At the r2SCAN level, interstitial Ca in cubic Zr3N4 (remark: may include the filling of a band) shows a voltage on addition of one Ca atom of 0.18 V.

At the r2SCAN level, a Mg7Ta16VO48(113) slab (Fmmm, no. 69) shows a surface energy σ of 1.58 J m-2.

As measured, CrFeP (Pnma) has a volume of 11.55 Å³/atom (diffraction). According to r2SCAN, CrFeP (Pnma, no. 62) has an atomic volume of 11.4 Å³ per atom.

At the a hydrogen-like model (on r²SCAN+rVV10's band mass) level, an As self-interstitial in GeAs2Te4 (R-3m, no. 166) (remark: a hydrogen-like estimate) shows a DD-RSH-CAM donor transition level below the conduction band minimum of 0.00 eV.

According to r²SCAN+rVV10, CdZn3Se4 (Pmn21, no. 31) has an atomic volume of 23.8 Å³ per atom.

According to r2SCAN, a Ni2B(001) slab (I4/mcm, no. 140) (remark: on (001), next to Ni) has a DFT-r2SCAN reaction barrier for H2S dissociation from the adsorbed molecular precursor of 0.08 eV, a r²SCAN transition state energy for dissociative chemisorption of H2S of -0.51 eV and a r2SCAN dissociative adsorption energy of H2S (adjacent fragments) of -1.37 eV.

In experiments on MgCO3 (R-3c), the volume is 9.31 Å³/atom (297 K, diffraction). According to r²SCAN+U, magnesite (MgCO3) has an atomic volume of 9.3 Å³ per atom.

At the r2SCAN level, La3NbSi6O18 (P1) shows a largest atom-resolved magnetic moment of 0.95 Bohr magnetons and a volume magnetization μ_0M of 0.06 T.

At the r2SCAN level, a ScFe4Si2(121) slab (Pnnm, no. 58) shows a surface energy σ of 2.16 J m-2.

According to a learned potential, on slabs that it relaxed and DFT didn't, La2YNi (Pnma) has a mean surface energy γ of the equilibrium morphology (slabs relaxed by ML force field, not by DFT) of 1.08 J m-2, a percentage area of the dominant form in the equilibrium habit, from slabs optimised with a machine-learned interatomic potential and not DFT of 12 %, a Wulff shape flatness (MLIP-relaxed slabs, no DFT relaxation) of 1.01, an elongation of the Wulff construction from slabs optimized with a machine learning interatomic potential but not with DFT of 1.03 and a sphericity Ψ of the Wulff construction from slabs optimized with a machine-learned interatomic potential and not with DFT of 0.98.

According to r2SCAN, a K3In2Te4(100) slab (P-1, no. 2) has an E_vac − E_VBM of 3.91 eV.

According to HSE06, BaTe2F10 (C2/c, no. 15) has a calculated smallest valence-to-conduction band separation at the same k-point of 6.70 eV.

At the r²SCAN+U level, an inverse spinel NiFe2O4(110) slab (P4122, no. 91) (on: cation) shows an energy change upon CO adsorption on a metal or metalloid ion of -0.60 eV and an energy change upon H2O adsorption on a metal or metalloid ion of -0.67 eV.

According to PBEsol, LaIr2B2C (I4/mmm, no. 139) has a shear modulus of 80 GPa and a modulus of elasticity in tension of 215 GPa.

According to r2SCAN, CsMg2P3O10 (Pbcn, no. 60) has a shear modulus of 23 GPa and a modulus of elasticity in tension of 60 GPa.

According to r²SCAN+rVV10, Cu2CdSiTe2S2 (Fmm2) has a net magnetization of 0.00 μB/atom.